ordered Sn0.5Ge0.5Te (P4/mmm, tetragonal)
functional: GGA-PBEsol
volume: 28.3 Å³ per atom

Pd1 Se2 (Pa-3, cubic), (0 1 0) slab, 12.5 Å thick film
functional: MACE-MPA-0 (machine-learned potential)
surface energy: 0.19 J/m²

C1 N2 Nb2 Zr1 (Immm, orthorhombic)
functional: GGA-PBEsol
calculated band gap: 0.00 eV

ordered AlAs0.75P0.25 (P-43m, cubic), neutral As_i, 64-atom supercell, elemental reference states
functional: PET-OMat-S (machine-learned potential)
formation energy: 3.25 eV

CsRbH2 (R-3m), (11-20) surface, 8.6 Å film
functional: GGA-PBEsol
distance between the film's outermost nuclei: 6.608 Å
shortest distance between two atoms: 2.788 Å

hexagonal Li3Sb (P63/mmc, hexagonal)
functional: r²SCAN
remark: doubtful: it includes the strain energy of another functional's geometry
formation energy: -0.76 eV per atom

Cd1 Pb1 S1 Te1 (R3m, rhombohedral), (11-20) slab, 8.5 Å thick film
functional: HSE06@PBE
electron affinity: 3.28 eV

Fe1 Mn1 Te2 (P-3m1, trigonal)
functional: MACE-MPA-0 (machine-learned potential)
lowest optical phonon at the zone centre (negative if imaginary): 97.10 cm⁻¹

In2PSb (R3m), (11-20) surface, 4.4 Å film
functional: GGA-PBE
mean distance to the nearest neighbour: 2.603 Å
distance between the film's outermost nuclei: 3.204 Å
shortest distance between two atoms: 2.521 Å

LaLuO3 (P3m1)
functional: MACE-MPA-0+D3(BJ) (machine-learned potential)
remark: doubtful: the cell is unstable against strain in DFT
elastic constant C11: 181.7 GPa
elastic constant C12: 159.6 GPa
elastic constant C13: 85.72 GPa
elastic constant C33: 169.8 GPa
elastic constant C44: 59.98 GPa

C1 Cr2 N1 Nb2 (P21/m, monoclinic), (0 1 0) slab, 9.1 Å thick film
functional: r2SCAN+rVV10
remark: doubtful: a missing or small moment may come from starting with too little spin, or none
density of states within about 0.2 eV of the Fermi level: 0.628 states/eV per atom

Cl18 Ge1 Si2 Zn3, 2D slab
functional: MACE-MPA-0 (machine-learned potential)
remark: doubtful: the cell and its end members may not have kept one structure
energy of mixing from ZnGeCl6 and ZnSiCl6 as such sheets: -0.965 meV/atom

ordered Sb2S0.5Te2.5 (P1, triclinic)
functional: PBE+D3(BJ)
calculated gap between filled and empty levels: 0.127 eV

F1 Sb1 Se2 Sr1 (P4/nmm, tetragonal), 2D slab, 1L
functional: r2SCAN+D3(BJ)
electron affinity: 4.77 eV

Cu1 O2 Sr1 (Cmcm, orthorhombic), (0 0 1) slab, 4.0 Å thick film
functional: GGA-PBEsol
calculated smallest direct gap: 0.482 eV
lab value: bulk Cu1 O2 Sr1 (Cmcm): band gap 1.42 eV (single crystal, 300 K, polarized absorption)

S2 Se2 Sn1 Zr1 (P2/m, monoclinic), 2D slab, 2-layer
functional: r2SCAN+rVV10
electron affinity: 6.38 eV

Br2 Pb1 (P42/mnm, tetragonal), (1 0 0) slab, 17.6 Å thick film
functional: HSE06@PBE
remark: doubtful: the step to a band edge, which was taken from another method's bands, may not hold here
ionization potential: 7.07 eV

Ni1 Si1 V1 (F-43m, cubic), (1 1 0) slab, 5.8 Å thick film
functional: GGA-PBE
net magnetic moment: 0.11 μB per atom

Br4 I2 Sn1 Zn1, 2D slab
functional: rSCAN
remark: doubtful: it includes the strain energy of another functional's geometry
energy of mixing from ZnSnBr6 and ZnSnI6 as such sheets: 4.420 meV/atom

ZrTiTe4 (P2/m)
functional: LDA
remark: doubtful: it includes the strain energy of another functional's geometry
formation energy: -0.80 eV per atom

C3 Ga3 Sc1 (P-6m2, hexagonal), (11-20) slab, 8.6 Å thick film
functional: r²SCAN
ionization potential: 4.01 eV

Cd5 Hg1 S3 Te3 (P3m1, trigonal), Bi_Te (site 2 of 3), on 1 of 9 sublattice sites
functional: r²SCAN
remark: doubtful: the moment doesn't fit the electron count, so bands are partly filled on this k-mesh
net spin moment of the cell: 0.705 μB
largest spin moment on one atom: 0.255 μB

Cd3 Ga2 Ge1 O8 (Cm, monoclinic)
functional: LDA
mean distance from Ga to its 6 nearest neighbours: 2.065 Å

B1 N1 (Fmm2, orthorhombic), 2D slab, 2-layer
functional: LDA
mean electron effective mass: 0.44 electron masses